Calculated properties

Q: What does HSE06@PBE give for a sheet of SiH (space group P-3m1) (2 layers)?
A: The theoretical band gap is 2.84 eV.

Q: What does SCAN give for ordered Cd₀.₅Zn₀.₅O(112̄0) (space group R3m) (6.9 Å film)?
A: The theoretical band gap is 1.12 eV.

Task: estimate the PBE+D3(BJ) result for a sheet of SbPO4 (space group P21/m) (1 layer).
Answer: theoretical band gap 4.39 eV

Task: estimate the r2SCAN meta-GGA result for the (110) surface of TiCrN2 (space group P4/mmm) (8.4 Å film).
Answer: theoretical band gap 0.00 eV

Q: What does WC give for Co2CuAu3In6 (space group P2/m)?
A: The theoretical band gap is 0.00 eV.

Task: estimate the WC result for Li2CaAg3 (space group P-3m1).
Answer: theoretical band gap 0.00 eV

Q: What does PBE+D4 give for indium bismuthide (space group P4/nmm)?
A: The theoretical band gap is 0.00 eV.

Task: estimate the r²SCAN+D3(BJ) result for a two-dimensional structure of Sn₃Se₃S₂O.
Answer: theoretical band gap 1.54 eV

Q: What does GGA-PBE give for MnP-type vanadium monosulfide?
A: The theoretical band gap is 0.00 eV.

Task: estimate the RPBE result for BaZrAl4Si3Ge (space group Pm).
Answer: theoretical band gap 0.00 eV

Q: What does GGA-PBE give for the (0001) surface of Sc2O3 (space group P-3m1) (11.1 Å film)?
A: The theoretical band gap is 3.89 eV.
In the lab, bulk Sc2O3 (Ia-3) shows a band gap of 6.0 eV (approximate).

Q: What does non-SCC DFTB+LJ (tight binding) give for a two-dimensional structure of rhombohedral molybdenum disulfide (3 layers)?
A: The theoretical band gap is 1.89 eV.

Q: What does PBE0@PBE give for the (0001) surface of beta-Si3N4 (space group P63/m) (4.4 Å film)?
A: The theoretical band gap is 3.35 eV.
Experimentally, bulk Si3N4 (cubic spinel, Fd-3m) has a band gap of 4.8 eV (powder, soft X-ray absorption and emission spectroscopy).

Task: estimate the r²SCAN+rVV10 result for Ta₂VMoO₆ (space group R3).
Answer: theoretical band gap 0.00 eV

Task: estimate the PBE+D3(BJ) result for a two-dimensional structure of WMoS₂Se₂ (space group Pm) (2 layers).
Answer: theoretical band gap 0.92 eV
Experimentally, WMoS2Se2 (alloy, P63/mmc) has an optical gap of 1.74 eV (nanostructure, UV-Vis absorbance).

Task: estimate the HSEsol result for a sheet of 2H-WTe2 (space group P63/mmc) (2 layers).
Answer: theoretical band gap 1.45 eV
Measurements on WTe2 (1T' monolayer, Pmn21) find a band gap of 0.06 eV (monolayer, film, doped, ARPES).

Task: estimate the HSE06@PBE result for GeSi₂N₄(010) (space group P2₁/m) (7.4 Å film).
Answer: theoretical band gap 2.34 eV

Q: What does HSE03 give for wurtzite cadmium oxide(112̄0) (7.3 Å film)?
A: The theoretical band gap is 1.68 eV.
Experimentally, bulk CdO (Fm-3m) has an optical gap of 2.1 eV (mostly optical data, may exceed electronic gap).

Task: estimate the r²SCAN+rVV10 result for Mg₂HgZnO₄(010) (space group Amm2) (4.0 Å film) (remark: doubtful: the cells may differ in a second way, such as a distortion that only some of them made, so their differences needn't come from the stated change).
Answer: theoretical band gap 0.00 eV

Task: estimate the PBE+D3(BJ) result for a sheet of hexagonal GaTe (space group P63/mmc) (1 layer).
Answer: theoretical band gap 1.52 eV
Experiment gives GaTe (P63/mmc) a smallest direct gap of 1.45 eV (film, optical transmission).

Q: What does r2SCAN meta-GGA give for TaWMoAs₂P (space group Cm)?
A: The theoretical band gap is 0.00 eV.

Task: estimate the HSE06@PBE result for Li₂TaSbO₆(112̄0) (space group R3̄) (7.8 Å film).
Answer: theoretical band gap 3.82 eV

Q: What does DFT-LDA give for the (001) surface of titanium dioxide(B) (space group C2/m) (6.3 Å film)?
A: The theoretical band gap is 2.37 eV.
Experiment gives TiO2 (TiO2 (B), C2/m) a band gap of 3.0 eV (n-type).

Task: estimate the GGA-PBE result for Fe₃CoPtNi(010) (space group Amm2) (5.6 Å film).
Answer: theoretical band gap 0.00 eV

Task: estimate the HSE06@PBE result for HfSnGe₄Si₂O₁₆ (space group Cm).
Answer: theoretical band gap 4.03 eV

Task: estimate the GGA-PBEsol result for TlInTe₅ (space group I4̄).
Answer: theoretical band gap 0.36 eV

Task: estimate the GGA-PBEsol result for Ni₂Cu₃ (space group Immm).
Answer: theoretical band gap 0.00 eV

Task: estimate the HSEsol result for the (11-20) surface of SnSi5 (space group P3m1) (5.9 Å film, hydrogen-capped).
Answer: theoretical band gap 2.07 eV

Task: estimate the GGA-PBEsol result for PdNiGe₂(100) (space group Pmn2₁) (7.1 Å film).
Answer: theoretical band gap 0.00 eV

Task: estimate the DFT-LDA result for Bi₂Sb₄Se₆Te₃ (space group C2/m) (remark: doubtful: the gap is so narrow that the bands may be crossed or inverted).
Answer: theoretical band gap 0.08 eV

Q: What does PBE+D3(BJ) give for copper diselenide(100) (space group Pnnm) (5.0 Å film)?
A: The theoretical band gap is 0.00 eV.
In the lab, bulk CuSe2 (phase not stated) shows a band gap of 0 eV (a metal, no gap).

Q: What does RPBE give for Ga₅PN₂As₂ (space group Cm)?
A: The theoretical band gap is 0.00 eV.